Calculated properties

With HSE06, we obtain for rhombohedral KNbO3 (+2% biaxial strain in the (0001) plane) a calculated band gap of 4.12 eV.
With PBEsol, we obtain for Na6MnO4 [P63mc] a calculated band gap of 0.00 eV.
With r2SCAN, we obtain for YNi2Ge2 [I4/mmm] a volume of 15.9 Å³ per atom.
With PW91, we obtain for MnFePt6 [Fm-3m] (remark: doubtful) a density of states within about 0.2 eV of the Fermi level of 0.903 states/eV per atom.
Calculations on BaAlSiH [P3m1] (-1.6% biaxial strain in the (0001) plane) with PBE (remark: without LO-TO splitting) yield a highest zone-center phonon frequency of 1259 cm⁻¹.
Calculations on CaLa2HfZn4 [R-3m] (+2% uniaxial strain along [0001]) with PBE yield a calculated band gap of 0.00 eV.
With r2SCAN+D3(BJ), we obtain for In2Ga2N3As [P3m1] (at 4 GPa) a change in volume of -4.971 %.
As measured, WSSe (alloy, P63/mmc) has an optical gap of 1.77 eV (1 layer, micro-photoluminescence peak). Calculations on WSSe [P-6m2] with HSE06@PBE yield a calculated smallest direct gap of 1.538 eV.
Experimentally, MnZn (Pm-3m) has a volume of 14.47 Å³/atom (diffraction). With SevenNet-l3i5 (machine-learned potential), we obtain for MnZn [Pm-3m] (remark: not the ground state) a volume of 13.5 Å³ per atom.
Experiment gives Ag2O (Pn-3m) a band gap of 1.2 eV. With HSE06, we obtain for cuprite-type Ag2O a calculated smallest direct gap of 1.240 eV.
With PBE, we obtain for C15 ZrMn2 (spins ferromagnetic) a volume of 14.4 Å³ per atom.
With PET-OMat-S (machine-learned potential), we obtain for ordered In0.25Ga0.5Al0.25Sb [Cm] a lowest optical phonon at the zone centre (negative if imaginary) of 35.00 cm⁻¹.
Calculations on Ag4FCl3 [P4/mmm] (+1% biaxial strain in the (110) plane) with PBEsol yield a hole mass (harmonic mean over directions) of 0.659 m_e, an energy relative to the unstrained cell of 0.656 meV/atom and a mean in-plane stress, positive in tension of 0.640 GPa.
With HSE06@PBE, we obtain for a nanosheet of Sb2Se2Te (+1.5% biaxial strain in its plane) a calculated smallest direct gap of 1.459 eV.
Calculations on Al3Nb3N8 [Pm] with PBEsol yield a mean distance from the Nb site to its 4 nearest neighbours of 1.950 Å.
Calculations on Ga4Te2SeS [Cm] with SCAN yield a calculated band gap of 0.72 eV.